formula  space group  case  functional  remark  result  measured
Y2SiO5  P21/c  -  r²SCAN  -  ΔEf -3.64 eV/atom  Y2SiO5 (C2/c): formation enthalpy = -2868 kJ/mol (high-temperature drop solution calorimetry)
LiMg2Al2PTe4  C2221  -  evGW0 from r2SCAN  -  minimum direct band gap (evGW0) 2.28 eV  -
Th2HgTe(331) surface  Fm-3m, no. 225  -  r2SCAN+rVV10  perhaps lowered by a distortion  surface energy 0.98 J m⁻²  -
Be4ON2  R3m  -  r2SCAN+rVV10  -  atomic volume 6.8 Å³/atom  -
Mg11BeSnSi11As24(100) surface  P1, no. 1  -  r²SCAN  -  surface energy 0.82 J m⁻²  -
K4Na2LiAl3Ge2O12  P1, no. 1  -  r²SCAN  -  net magnetization 0.00 μB/atom  -
Ni2PtSi6(001) surface  C2/c, no. 15  sites: 2  the study of adsorption in the RPA (on RPBE's orbitals and structures)  -  E_top − E_other for CO (RPA, most favorable other site) -0.10 eV  -
GdIn23As8Se24(010) surface  Cm, no. 8  -  r2SCAN+rVV10  -  surface energy 0.53 J m⁻²  -